Relaxed structures from a DFT study of interstitial W in CdS (P63mc)

They can include metastable forms and reference structures, such as a clean host or a free molecule. Learned potentials proposed many of the starting structures, and made any amorphous part.

A periodic cell (Cd24S24W, charge +1, net moment 3 μB), relaxed in DD-RSH-CAM:
49
Lattice="8.2872 0 -6.7361 -4.1436 7.1769 -6.7361 4.1436 7.1769 6.7361" pbc="T T T"
Cd 2.042 8.332 -10.056
S 4.026 4.783 -7.573
S 6.404 8.191 -7.466
S 2.141 8.314 -7.513
Cd 6.156 5.762 -6.7
Cd 1.956 5.92 -6.706
Cd -1.966 6.165 -6.738
Cd 4.268 9.434 -6.692
Cd 0.141 9.592 -6.667
Cd 8.301 2.271 -6.631
W 8.311 8.502 -6.034
S 4.126 2.348 -4.171
S -2.099 5.92 -4.221
S 2.008 5.911 -4.169
S 6.191 5.875 -4.165
S 4.102 9.486 -4.163
S 6.17 13.104 -4.165
S 8.322 2.275 -4.095
S -0.025 9.631 -4.121
S 8.231 9.434 -3.89
Cd -0.054 4.681 -3.369
Cd 1.999 8.313 -3.401
Cd 8.252 11.961 -3.363
Cd 4.092 4.716 -3.343
Cd 8.274 4.684 -3.349
Cd 6.066 8.214 -3.255
Cd -2.009 8.286 -3.311
Cd 4.116 11.873 -3.323
Cd 10.426 8.266 -3.152
S -0.061 13.039 -1.265
S 2.186 1.353 -0.799
S -0.071 4.616 -0.842
S 8.349 4.659 -0.816
S 4.201 4.769 -0.812
S 1.864 8.207 -0.828
S 6.059 8.328 -0.753
S 4.037 11.845 -0.79
S 10.223 8.521 -0.681
Cd -0.01 10.84 -0.405
Cd 2.025 5.774 -0.123
Cd 6.3 5.929 -0.026
Cd 8.079 9.61 0.041
Cd 10.172 6.138 0.072
Cd 3.932 9.436 0.06
S 1.898 6.027 2.416
S 6.292 5.977 2.491
S 4.094 9.462 2.574
Cd 4.087 4.938 3.057
Cd 6.213 8.338 3.409

A periodic cell (Cd24S24W, charge +2, net moment 2 μB), relaxed in HSE06 with forces of up to 0.14 eV/Å left:
49
Lattice="8.2872 0 -6.7361 -4.1436 7.1769 -6.7361 4.1436 7.1769 6.7361" pbc="T T T"
Cd 2.107 8.333 -10.069
Cd 6.211 8.311 -10.041
S 3.863 4.505 -7.75
S 2.183 8.262 -7.533
S 6.291 8.101 -7.448
Cd 5.807 5.663 -6.915
Cd 1.971 5.878 -6.731
Cd -2.068 6.127 -6.719
Cd 0.121 9.423 -6.693
Cd 8.343 2.605 -6.632
Cd 4.227 9.478 -6.649
W 8.287 7.41 -5.999
S 6.453 6.163 -4.435
S 4.214 2.397 -4.196
S -2.103 5.933 -4.182
S 2.146 6.005 -4.186
S 8.25 9.261 -4.231
S 6.167 13.113 -4.175
S 8.321 2.398 -4.115
S -0.061 9.617 -4.148
S 4.066 9.588 -4.127
Cd 8.239 11.82 -3.56
Cd 4.275 4.82 -3.532
Cd 2.106 1.288 -3.33
Cd 8.314 4.774 -3.325
Cd 0.042 4.9 -3.297
Cd 1.997 8.387 -3.311
Cd 4.064 11.984 -3.306
Cd 6.067 8.414 -3.203
Cd 10.447 8.45 -3.199
S 4.498 4.571 -1
S -0.038 12.249 -0.986
S 2.066 1.336 -0.789
S 8.412 4.699 -0.815
S 4.014 11.899 -0.779
S 0.032 5.133 -0.706
S 1.975 8.147 -0.715
S 6.054 8.287 -0.721
S 10.425 8.505 -0.712
Cd 2.548 5.74 -0.195
Cd -0.037 9.995 -0.18
Cd 8.183 9.39 0.036
Cd 6.38 5.907 0.05
Cd 10.321 6.109 0.059
Cd 4.003 9.536 0.144
S 1.869 6.201 2.297
S 6.184 6.067 2.553
S 4.155 9.669 2.657
Cd 4.061 4.899 3.2
